Computed values

Measurements on MgO (Fm-3m) find a = 4.21 Å (face-centered cubic, single crystal). At the DFT (PBEsol) level, periclase (MgO) shows an a-axis lattice constant of 4.214 Å.
According to rev-vdW-DF2, cobalt at the manganese position (CoMn) in H2MnO2 (C2/m, monoclinic) (site fraction 1/6) has an a-axis lattice constant of 5.680 Å, a unit-cell edge length b of 3.287 Å, a length of lattice vector c of 4.607 Å, a mean dopant–neighbour distance over the 6 closest atoms of 2.132 Å and a per-atom volume change ΔV/V_0 of -1.995 %.
According to DFT (PBEsol), nitrogen at the carbon position (NC) (site 3 of 5) in SnSi4C5 (R3m, rhombohedral) (x_N = 5%) has an a-axis lattice constant of 3.173 Å, a length of lattice vector c of 38.99 Å, a mean dopant–neighbour distance over the 4 closest atoms of 1.950 Å and a per-atom volume change ΔV/V_0 of -0.585 %.
According to DFT (r2SCAN), zinc at the gold position (ZnAu) in pyrite-type AuSb2 (x_Zn = 12.5%) has an a-axis lattice constant of 6.724 Å, a mean dopant–neighbour distance over the 6 closest atoms of 2.787 Å and a per-atom volume change ΔV/V_0 of -0.403 %.
At the DFT (PBEsol) level, tellurium at the selenium position (TeSe) (site 3 of 5) in Cd6SSe5 (P3m1, trigonal) (site fraction 1/15) shows an a-axis lattice constant of 4.292 Å, a length of lattice vector c of 21.03 Å, a mean dopant–neighbour distance over the 4 closest atoms of 2.774 Å and a per-atom volume change ΔV/V_0 of 1.107 %.
At the DFT (r2SCAN) level, indium at the silicon position (InSi) (site 5 of 5) in Ge7Si5 (Cm, monoclinic) (x_In = 6.67%) shows an a-axis lattice constant of 14.71 Å, a unit-cell edge length b of 3.933 Å, a length of lattice vector c of 9.439 Å, a mean dopant–neighbour distance over the 4 closest atoms of 2.551 Å and a per-atom volume change ΔV/V_0 of 1.585 %.
According to DFT (PBEsol), Li4Mg2SiSn (Cmm2, orthorhombic) has an a-axis lattice constant of 9.190 Å, a unit-cell edge length b of 9.191 Å and a length of lattice vector c of 6.556 Å.
According to DFT (PBEsol), Cd3Zn3S4Se2 (P3m1, trigonal) has an a-axis lattice constant of 4.002 Å and a length of lattice vector c of 19.89 Å.
At the DFT (PBEsol) level, Ba2SrPt3Sb3 (R32, rhombohedral) shows an a-axis lattice constant of 7.843 Å and a length of lattice vector c of 14.20 Å.
In the lab, InGaZnO4 (R-3m) shows a density of 6.1 g/cm³ (single crystal, epitaxial film, X-ray reflectivity). At the DFT (r2SCAN) level, InGaZnO4 (R3m) shows an a-axis lattice constant of 3.311 Å, a length of lattice vector c of 25.76 Å, a ρ of 6.395 g/cc, a ⟨d_NN⟩ of 1.981 Å and a shortest nearest-neighbor distance of 1.911 Å.
At the DFT (r2SCAN) level, SnSSe (I4_1md, tetragonal) shows an a-axis lattice constant of 7.562 Å and a length of lattice vector c of 10.68 Å.
According to DFT (PBEsol), oxygen at the nitrogen position (ON) (next to 1 Hf and 5 Ti) in Hf2Ti3N5 (I4/mmm, tetragonal) (x_O = 20%) has an a-axis lattice constant of 3.078 Å, a length of lattice vector c of 21.67 Å, a mean dopant–neighbour distance over the 6 closest atoms of 2.175 Å and a per-atom volume change ΔV/V_0 of 0.245 %.
At the DFT (PBEsol) level, ScInGaN3 (P3m1, trigonal) shows an a-axis lattice constant of 3.163 Å and a length of lattice vector c of 7.628 Å.
At the DFT (PBEsol) level, tin at the gallium position (SnGa) (site 2 of 5) in Ga5P4As (Cm, monoclinic) (site fraction 1/15) shows an a-axis lattice constant of 12.92 Å, a unit-cell edge length b of 3.909 Å, a length of lattice vector c of 9.531 Å, a mean dopant–neighbour distance over the 4 closest atoms of 2.539 Å and a per-atom volume change ΔV/V_0 of 1.992 %.
When Ca3SiO (Imma) is measured, a = 6.668, b = 9.43, c = 6.668 Å (single crystal, 295 K, single-crystal XRD, on the paper's own axes). According to DFT (PBE), Ca3SiO (Imma, orthorhombic) has an a-axis lattice constant of 6.674 Å, a unit-cell edge length b of 9.442 Å and a length of lattice vector c of 6.706 Å.
According to DFT (PBE), C substituting for P (site 6 of 6) in AlGa3B2P6 (Pm) (16.7% C) has an a-axis lattice constant of 6.395 Å, a unit-cell edge length b of 3.326 Å, a length of lattice vector c of 8.988 Å, a mean dopant–neighbour distance over the 4 closest atoms of 1.931 Å and a per-atom volume change ΔV/V_0 of -9.047 %.
According to DFT (PBEsol), BePbAsP (R3m, rhombohedral) has an a-axis lattice constant of 3.911 Å, a length of lattice vector c of 19.84 Å, a ρ of 6.106 g/cc, a ⟨d_NN⟩ of 2.363 Å, an avg. NN distance (As) of 2.303 Å and an avg. NN distance (P) of 2.278 Å.
At the DFT (PBEsol) level, BiSb3Se2Te4 (Cm, monoclinic) shows an a-axis lattice constant of 20.07 Å, a unit-cell edge length b of 4.206 Å, a length of lattice vector c of 7.275 Å, a ρ of 6.759 g/cc, a ⟨d_NN⟩ of 2.952 Å and an angle between the a and c axes of the conventional cell of 96.29 degrees.
At the DFT (PBEsol) level, cadmium at the gallium position (CdGa) (site 1 of 4) in Ga4Al2P5As (Pmm2, orthorhombic) (x_Cd = 6.25%) shows an a-axis lattice constant of 3.892 Å, a unit-cell edge length b of 3.873 Å, a length of lattice vector c of 16.55 Å, a mean dopant–neighbour distance over the 4 closest atoms of 2.501 Å and a per-atom volume change ΔV/V_0 of 0.775 %.
At the PBE+D3(BJ) level, bromine at the sulfur position (BrS) in In4Te2SeS (P3m1, trigonal) (site fraction 1/4) shows an a-axis lattice constant of 4.180 Å, a length of lattice vector c of 16.91 Å, a mean dopant–neighbour distance over the 3 closest atoms of 2.869 Å and a per-atom volume change ΔV/V_0 of 1.496 %.
According to rev-vdW-DF2, ScGe2SbTe5 (P3m1, trigonal) has an a-axis lattice constant of 4.215 Å and a length of lattice vector c of 17.05 Å.
According to rev-vdW-DF2, SnGeSe2 (Pmc2_1, orthorhombic) has an a-axis lattice constant of 4.021 Å, a unit-cell edge length b of 4.476 Å, a length of lattice vector c of 11.32 Å, a ρ of 5.694 g/cc, a ⟨d_NN⟩ of 2.632 Å and a mean interlayer distance of 5.660 Å.
At the DFT (PBE) level, BaCaRuO4 (I4mm, tetragonal) shows an a-axis lattice constant of 3.908 Å, a length of lattice vector c of 12.90 Å, a ρ of 5.769 g/cc, a ⟨d_NN⟩ of 2.139 Å and an average distance from Ru to its 6 nearest neighbors of 2.004 Å.
At the DFT (PBEsol) level, zinc at the gallium position (ZnGa) in GaAl3O6 (R3, rhombohedral) (site fraction 1/4) shows an a-axis lattice constant of 4.839 Å, a length of lattice vector c of 13.14 Å, a mean dopant–neighbour distance over the 6 closest atoms of 2.062 Å and a per-atom volume change ΔV/V_0 of 0.419 %.
According to DFT (r2SCAN), tin at the cadmium position (SnCd) in CdZnO2 (R3m, rhombohedral) (x_Sn = 25%) has an a-axis lattice constant of 3.351 Å, a length of lattice vector c of 17.41 Å, a mean dopant–neighbour distance over the 4 closest atoms of 2.176 Å and a per-atom volume change ΔV/V_0 of 0.673 %.
At the DFT (r2SCAN) level, aluminum at the zinc position (AlZn) (site 2 of 2) in SrCaZn4P4 (P-1, triclinic) (site fraction 1/12) shows an a-axis lattice constant of 4.062 Å, a unit-cell edge length b of 7.056 Å, a length of lattice vector c of 8.014 Å, a mean dopant–neighbour distance over the 4 closest atoms of 2.393 Å and a per-atom volume change ΔV/V_0 of 0.291 %.
According to DFT (PBEsol), chlorine at the oxygen position (ClO) in Cs3CuO (P6_3/mmc, hexagonal) (site fraction 1/6) has an a-axis lattice constant of 7.826 Å, a length of lattice vector c of 7.238 Å, a mean dopant–neighbour distance over the 6 closest atoms of 3.260 Å and a per-atom volume change ΔV/V_0 of 5.427 %.
At the DFT (PBEsol) level, zirconium at the titanium position (ZrTi) in Na2TiMoO6 (R3, rhombohedral) (site fraction 1/4) shows an a-axis lattice constant of 5.419 Å, a length of lattice vector c of 13.47 Å, a mean dopant–neighbour distance over the 3 closest atoms of 2.026 Å and a per-atom volume change ΔV/V_0 of 2.043 %.
According to DFT (PBEsol), fluorine at the oxygen position (FO) (next to 2 Hf) in Ba3HfTi2O9 (Cmm2, orthorhombic) (site fraction 1/18) has an a-axis lattice constant of 5.700 Å, a unit-cell edge length b of 17.07 Å, a length of lattice vector c of 4.084 Å, a mean dopant–neighbour distance over the 2 closest atoms of 2.120 Å and a per-atom volume change ΔV/V_0 of -0.260 %.
At the DFT (PBE) level, carbon at the nitrogen position (CN) (site 4 of 4) in InGa3N4 (Pc, monoclinic) (x_C = 12.5%) shows an a-axis lattice constant of 6.378 Å, a unit-cell edge length b of 5.735 Å, a length of lattice vector c of 6.330 Å, a mean dopant–neighbour distance over the 4 closest atoms of 2.044 Å and a per-atom volume change ΔV/V_0 of 1.286 %.
At the PBE+D3(BJ) level, bromine at the selenium position (BrSe) (site 1 of 3) in Mo2Se3Te (P3m1, trigonal) (-3% biaxial strain in the (0001) plane, 1/12 doping) shows an a-axis lattice constant of 3.231 Å, a length of lattice vector c of 13.15 Å, a mean dopant–neighbour distance over the 3 closest atoms of 2.600 Å and a per-atom volume change ΔV/V_0 of 0.169 %.
According to DFT (PBE), Hf3CN2 (P-3m1, trigonal) (+0.8% biaxial epitaxial strain on (0001), i.e. {111} referred to the cubic parent cell) has an a-axis lattice constant of 3.274 Å and a length of lattice vector c of 7.883 Å.